First-principles data

Formula; Space group; System; Method; Remark; Result; experiment
Cs2KAu3Br6; C2/m; -; PBEsol; -; "mean electronic relative permittivity 2.462; long-wavelength refractive index (mean over directions) 1.569"; -
tetragonal CuPN2; I-42d; -3.6% uniaxial strain along [001], other dimensions held; PBEsol; -; "energy relative to the unstrained cell 14.02 meV/atom; uniaxial stress, positive in tension -13.38 GPa"; -
InSeO3F; P21/m; -; PBEsol; -; hole mass (harmonic mean over directions) 1.335 m_e; -
Mg2Cd3Se5; I-4m2; +0.5% biaxial strain in the (001) plane; TASK; -; calculated smallest direct gap 2.853 eV; -
tetragonal Ti2HfRh3; P4/mmm; -; r²SCAN; -; resistivity times mean free path, ρλ (along c) 20.88 10⁻¹⁶ Ω m²; -
tetragonal LiTlCd2F4Cl2; I4mm; at 1 GPa; RS-DDH+SOC; -; calculated band gap 4.9 eV; -
cubic NbRhCu4; F-43m; at 3 GPa; PBEsol; -; calculated band gap 0.0 eV; -
In2SeS; P3m1; -; DD-PBE0; -; calculated band gap 1.6 eV; -
cubic CoMn; Pm-3m; -; r²SCAN; -; "lattice constant a 2.841 Å; density 8.246 g/cm³; mean distance to the nearest neighbour 2.460 Å; mean distance from Co to its 8 nearest neighbours 2.460 Å"; -
AlB2-type ZrB2; P6/mmm; -1.6% uniaxial strain along [1-100]; HSE06; -; lowest optical phonon at the zone centre (negative if imaginary) 466.4 cm⁻¹; -
antiperovskite Lu3InN; Pm-3m; -; PET-OMat-S (machine-learned potential); -; formation energy -1.0 eV/atom; -
trigonal HfZr3In2; P-3m1; -; r²SCAN; -; volume 22 Å³/atom; -
MoSi2; P4/mmm; -; r²SCAN; -; formation energy 0.2 eV/atom; MoSi2 (tetragonal, I4/mmm): formation enthalpy -131.8 kJ/mol (298 K)
orthorhombic LaGaO3; Pnma; -; PET-MAD-S 1.6 (machine-learned potential); -; volume 12 Å³/atom; volume 11.74 Å³/atom (diffraction)
KLaS2; R-3m; +3% uniaxial strain along [1-100], other dimensions held; PBEsol; -; "energy relative to the unstrained cell 6.433 meV/atom; uniaxial stress, positive in tension 2.392 GPa"; -
cubic TaAlRu4; F-43m; -; r2SCAN+rVV10; -; density of states within about 0.2 eV of the Fermi level 1.070 states/eV per atom; -
cubic Cs2TlGaCl6; Fm-3m; -; r²SCAN; -; lowest optical phonon at the zone centre (negative if imaginary) 13.27 cm⁻¹; -
rhombohedral zinc germanium nitride (ZnGeN2); R3m; -; PET-MAD-S 1.6 (machine-learned potential); without LO-TO splitting; highest zone-center phonon 800 cm-1; ZnGeN2 (Pna21): highest zone-centre phonon 785.9 cm⁻¹ (single crystal, polarized micro-Raman)
orthorhombic HgCd3O4; Pmmm; +3% uniaxial strain along [010]; r2SCAN+D3(BJ)+SOC; -; volume 13 Å³/atom; -
monoclinic Rb2AuAgSe2; C2/m; -; PBEsol; without LO-TO splitting; highest zone-center phonon 263 cm-1; -
orthorhombic Fe6Ni3SiGe2; Imm2; -; MS1; doubtful: it includes the strain energy of another functional's geometry; formation energy -0.3 eV/atom; -
orthorhombic Hg3BeSeTe3; Pmm2; -; MN15; -; calculated band gap 1.7 eV; -
CrZrCN; R3m; -; PBEsol; not the ground state; lowest optical phonon at the zone centre (negative if imaginary) 182.1 cm⁻¹; -
AgScSe2; I-42d; -; PET-MAD-S 1.6 (machine-learned potential); without LO-TO splitting; highest zone-center phonon 270 cm-1; -